First-principles data

HISS run on pyrochlore-type In2Si2O7 finished: calculated widest band gap in the vicinity of the Fermi level = 4.824 eV, calculated energy gap between occupied and unoccupied states = 4.824 eV
DFT-r2SCAN run on tetragonal Rb2TeI6 finished: calculated widest band gap in the vicinity of the Fermi level = 1.738 eV, calculated energy gap between occupied and unoccupied states = 1.738 eV; vs observed: optical gap 1.46 eV (300 K, diffuse reflectance)
MS0 run on Ag2ZnSnS4 (I-4), Ge substituting for Sn, 1 in 4 finished: calculated widest band gap in the vicinity of the Fermi level = 1.000 eV, calculated energy gap between occupied and unoccupied states = 1.000 eV
AK13 run on monoclinic Sn3Ge2Si7 (Pm, No. 6) finished: calculated widest band gap in the vicinity of the Fermi level = 1.021 eV, calculated energy gap between occupied and unoccupied states = 1.021 eV
DFT-HSE06 run on orthorhombic Ga3PSb2 (Pmm2, No. 25), As-for-Sb substitution (site 3 of 3), substituted fraction x = 1/8 finished: calculated widest band gap in the vicinity of the Fermi level = 0.636 eV, calculated energy gap between occupied and unoccupied states = 0.636 eV
OFR2 run on Zr3TiO8 (P-43m), Bi substituting for Ti, 1 in 4 finished: calculated widest band gap in the vicinity of the Fermi level = 1.492 eV, calculated energy gap between occupied and unoccupied states = 0.426 eV
DD-RSH-CAM run on monoclinic Be2HgZn3Te6 (beryllium mercury zinc telluride) (Cm, No. 8) finished: calculated widest band gap in the vicinity of the Fermi level = 2.230 eV, calculated energy gap between occupied and unoccupied states = 2.230 eV
DFT-r2SCAN run on orthorhombic HgZn2SSe2 (Imm2, No. 44), I-for-Se substitution (next to 2 Hg and 2 Zn), substituted fraction x = 1/10 finished: calculated widest band gap in the vicinity of the Fermi level = 0.836 eV, calculated energy gap between occupied and unoccupied states = 0.000 eV